{"compound": "EuH", "space_group": "Fm-3m", "system": "(211) surface", "method": "r2SCAN", "E_vac − EF [eV]": 2.65}
{"compound": "Nb2WB2(100) slab", "space_group": "P4/mbm, No. 127", "method": "r2SCAN", "E_vac − EF [eV]": 4.06}
{"compound": "HgHf4N3(10-10) slab", "space_group": "P63/mmc, No. 194", "method": "r2SCAN", "E_vac − EF [eV]": 3.39}
{"compound": "SrAg9Zn2(110) slab", "space_group": "I41/amd, No. 141", "method": "PBEsol", "E_vac − EF [eV]": 3.84}
{"compound": "η-Ta2N3", "space_group": "Pnma", "system": "(013) surface", "method": "r2SCAN", "E_vac − EF [eV]": 4.23}
{"compound": "Mo2AlGe3(0001) slab", "space_group": "P3212, No. 153", "method": "r2SCAN", "E_vac − EF [eV]": 4.25}
{"compound": "YAg2(112) slab", "space_group": "I4/mmm, No. 139", "method": "r2SCAN", "E_vac − EF [eV]": 2.97}
{"compound": "VAu4(110) slab", "space_group": "I4/m, No. 87", "method": "r2SCAN", "E_vac − EF [eV]": 4.91}
{"compound": "DyRhSb(100) slab", "space_group": "Pnma, No. 62", "method": "r2SCAN", "E_vac − EF [eV]": 2.59}
{"compound": "Mg4Ir2B3", "space_group": "C2/m", "system": "(111) surface", "method": "r2SCAN", "E_vac − EF [eV]": 3.76}
{"compound": "fcc La", "space_group": "Fm-3m", "system": "(311) surface", "lab value": "La (P63/mmc): work function 3.5 eV (photoelectric measurement)", "method": "r2SCAN", "E_vac − EF [eV]": 2.93}
{"compound": "Ni3IrSi4(011) slab", "space_group": "P21/m, No. 11", "system": "non-spin-polarized", "method": "RPBE", "E_vac − EF [eV]": 4.54}
{"compound": "Pd2B(010) slab", "space_group": "Pnnm, No. 58", "method": "r2SCAN", "E_vac − EF [eV]": 4.50}
{"compound": "full-Heusler LiRhGa2(110) slab", "method": "r2SCAN", "E_vac − EF [eV]": 3.86}
{"compound": "Sc4GeS2(011) slab", "space_group": "Cmcm, No. 63", "method": "r2SCAN", "E_vac − EF [eV]": 2.78}
{"compound": "Lu4Ni2PbGe4(201) slab", "space_group": "C2/m, No. 12", "system": "non-spin-polarized", "method": "r2SCAN", "E_vac − EF [eV]": 3.29}